DFT results

K4GaBr5 (space group I4) (+3% biaxial strain in the (001) plane, other dimensions held) was studied in HSE, where its computed E_g^dir equals 4.493 eV.
Within HSE, orthorhombic ordered Sn0.125Si0.875 (space group No. 25) (external pressure of 1.5 GPa) is found to have a computed E_g^dir of 0.922 eV.
In experiments on unstrained Si (Fd-3m), the smallest direct gap is 3.4 eV (300 K). monoclinic Si (space group No. 12) ((001) in-plane biaxial strain of +4.5%) was studied in B3LYP, where its computed E_g^dir equals 1.152 eV.
As measured, In0.5Al0.5N (alloy, wurtzite, P63mc) has an optical gap of 2.56 eV (film, sputtered on sapphire, degenerate n-type 10^20-10^21 cm-3, Burstein-Moss shifted). rhombohedral ordered In0.5Al0.5N (space group No. 166) ((11-20) in-plane biaxial strain of -0.8%) was studied in HSE, where its computed E_g^dir equals 3.639 eV.
GeSi5 (space group I-4m2) (-2% uniaxial strain along [110]) was studied in HSE12s, where its computed E_g^dir equals 1.104 eV.
Within vdW-DF3-opt2, orthorhombic LaMgNO (space group No. 26) is found to have a computed E_g^dir of 0.987 eV.
Within HISS+SOC, monoclinic ordered AlI0.5Br0.5 (space group No. 12) (in the unit cell of Ga2IBr) is found to have a computed E_g^dir of 1.627 eV.
rhombohedral SrNaSCl (space group No. 160) was studied in HSE, where its computed E_g^dir equals 4.325 eV.
Experimentally, unstrained GaSe (R3m) has a band gap of 2.0 eV. Within HSE06+D3, γ-GaSe (space group R3m) (+1.5% shear strain between [11-20] and [1-100]) is found to have a computed E_g^dir of 1.901 eV, an E_strain of 0.230 meV atom⁻¹ and a tangential stress of 0.578 GPa.
Within TASK, rhombohedral Al4InSbAs4 (space group No. 160) is found to have a computed E_g^dir of 1.879 eV.
Within GW (G₀W₀@HSE06), delafossite AgAlO2 (space group R-3m) (+0.75% biaxial strain in the (10-10) plane) is found to have a computed E_g^dir of 4.098 eV.
Within HSE03, trigonal Al3GaAs2P2 (space group No. 156) is found to have a computed E_g^dir of 2.100 eV.
monoclinic CdCu2SiSSe3 (space group No. 8) (-0.8% [100] uniaxial strain) was studied in HSE, where its computed E_g^dir equals 1.706 eV, its E_strain equals 0.328 meV atom⁻¹ and its axial stress under uniaxial loading (tensile positive) equals -0.588 GPa.
Within GW (G₀W₀@r2SCAN), orthorhombic Cd2SnTe3 (space group No. 31) is found to have a computed E_g^dir of 2.209 eV.
ZnHgSe2 (space group Cm) was studied in HSE, where its computed E_g^dir equals 0.927 eV.
rhombohedral InSc3Cd2O8 (space group No. 166) ((0001) in-plane biaxial strain of -1.2%) was studied in revM11, where its computed E_g^dir equals 9.738 eV.
Within evGW@r2SCAN, orthorhombic B3N2As (space group No. 21) is found to have a computed E_g^dir of 1.983 eV.
Within GGA-PBEsol, orthorhombic GaLiSeS (space group No. 24) ((001) in-plane biaxial strain of -1.5%) is found to have a computed E_g^dir of 2.578 eV.
trigonal InSrNaF6 (space group No. 149) (external pressure of 2.5 GPa) was studied in HSE, where its computed E_g^dir equals 7.980 eV.
trigonal Rb6OPo2 (space group No. 164) was studied in DD-r2SCANH, where its computed E_g^dir equals 2.854 eV.
Within HSE, orthorhombic ordered Sn0.5Ge0.5O2 (space group No. 47) (+1.5% [100] uniaxial strain) is found to have a computed E_g^dir of 2.677 eV, an E_strain of 2.689 meV atom⁻¹ and an axial stress under uniaxial loading (tensile positive) of 5.305 GPa.
Within HSE, rhombohedral Al7P2As3Sb2 (space group No. 160) is found to have a computed E_g^dir of 1.247 eV.
MgSn2S2Se (space group Immm) (on the lattice of MgPb2S2Se) was studied in r²SCAN, where its computed E_g^dir equals 1.070 eV.
Within HSE, tetragonal SnHg2GeP4 (space group No. 82) is found to have a computed E_g^dir of 0.586 eV, a hole conductivity effective mass (directional harmonic mean) of 0.103 m_e, an isotropic shear modulus μ (Hill approximation) of 38.34 GPa, a VRH-averaged elastic modulus E of 97.59 GPa, a C11 of 106.0 GPa and a C12 of 53.15 GPa.